Crystal, Symmetry, experiment, Theory, Remark, Total magnetic moment per atom [μ_B/atom]
rhodochrosite (MnCO3), R-3c, -, vdW-DF-cx, in its own antiferromagnetic order, 0.0
O4PYb, I41/amd, -, HSE06+D3, -, 0.2
FeI2, P-3m1, -, rVV10, in its own antiferromagnetic order, 0.0
pyrophanite (MnTiO3), R-3, -, SCAN, in its own antiferromagnetic order, 0.0
EuO, Fm-3m, "saturation moment per atom = 3.5 μB (NaCl type, 0 K)", GGA-PBE, -, 3.5
C14 HfMn2, P63/mmc, -, B3LYP, in its own antiferromagnetic order, 0.0
Cr2O8Sr3, R-3m, "Cr2O8Sr3 (monoclinic, orbitally ordered, C2/c): saturation moment per atom = 0.1515 μB (single crystal, in a saturating field, 1.5 K, pulsed high-field magnetisation)", GGA-PBEsol, -, 0.2
BFe14Y2, P42/mnm, saturation moment per atom = 1.79 μB, r2SCAN+D4, -, 1.9